First-principles data

r²SCAN gives Cs₂AgInCl₆ double perovskite an average volume per atom of 29.0 Å^3/atom. In the lab, it shows a volume of 28.68 Å³/atom (213 K, diffraction). GLLB-SC predicts that rutile ZnF₂ has a calculated minimum direct band gap of 6.643 eV. As measured, it has a band gap of 7.0 eV. LDA predicts that Cu₂NF [P4̄m2] has a volumetric mass density of 6.049 g/cc, a mean distance to the closest neighbouring atom of 1.907 angstrom, a unit cell dimension a of 2.833 angstrom, a unit-cell parameter c of 5.475 angstrom and an average nearest-neighbor distance at the 4-coordinate F site of 2.111 angstrom. PBEsol predicts that La2PdCuSb4 [P-4m2] (+3% biaxial strain in the (001) plane, other dimensions held) has a near-Fermi-level density of states (DOS, window half-width ≈ 0.2 eV) of 0.412 states/eV per atom, an E_strain of 21.08 meV atom⁻¹ and an avg. in-plane stress (+ = tension) of 4.378 GPa. PET-OMAD-S (machine-learned potential) gives M'-YTaO₄ [P2/c] (uniaxial [010] strain of -0.5%) an E_strain of 0.138 meV atom⁻¹ and a uniaxial tensile stress (negative in compression) of -0.756 GPa. LDA predicts that InGaSSe [Pm] (+1.5% [100] uniaxial strain, lateral dimensions fixed) has a harmonic mean of the directional hole effective masses of 0.141 mₑ. revPBE predicts that KNbCl₆ [I4̄m2] (remark: doubtful: it includes the strain energy of another functional's geometry) has an energy relative to the P21 phase of -2.09 meV atom⁻¹. PBEsol gives WCr2B3 [Amm2] (-2% biaxial strain in the (001) plane) a near-Fermi-level density of states (DOS, window half-width ≈ 0.4 eV) of 0.594 states/eV per atom, an E_strain of 14.73 meV atom⁻¹ and an avg. in-plane stress (+ = tension) of -13.39 GPa. revTPSS gives BAs [Fm-3m] an average volume per atom of 11.9 Å^3/atom. As measured, BAs (F-43m) has a volume of 13.63 Å³/atom (diffraction). PBE+D3(BJ) predicts that ordered GaTe₀.₇₅S₀.₂₅ [P3m1] has a c13 of 11.67 GPa, a c33 of 39.30 GPa, a c44 of 10.16 GPa and a Hill-averaged Poisson ratio of 0.250. r2SCAN+rVV10 predicts that Ge4S2SeTe [Pm] has a unit cell dimension a of 4.564 angstrom, a cell parameter along the b axis of 3.795 angstrom, a unit-cell parameter c of 10.90 angstrom, a volumetric mass density of 4.934 g/cc, a mean distance to the closest neighbouring atom of 2.475 angstrom and a conventional unit-cell parameter β of 90.01 °. PBEsol gives ordered W₀.₅Mo₀.₅O₃ [P4mm] (under 3 GPa) an average volume per atom of 13.7 Å^3/atom. PBE gives Sr2MnCrO6 [P4/mmm] an average volume per atom of 11.4 Å^3/atom. r²SCAN predicts that Ta2Mo4Co7 [R3m] (remark: doubtful) has an average volume per atom of 13.2 Å^3/atom. RPBE predicts that Ru₂BSb [P2₁] has a near-Fermi-level density of states (DOS, window half-width ≈ 0.2 eV) of 0.824 states/eV per atom. PBEsol gives ZrNbO4 [P21/m] a volumetric mass density of 6.407 g/cc, a mean distance to the closest neighbouring atom of 2.043 angstrom, a unit cell dimension a of 6.132 angstrom, a cell parameter along the b axis of 3.541 angstrom, a unit-cell parameter c of 6.311 angstrom and a conventional unit-cell parameter β of 110.2 °.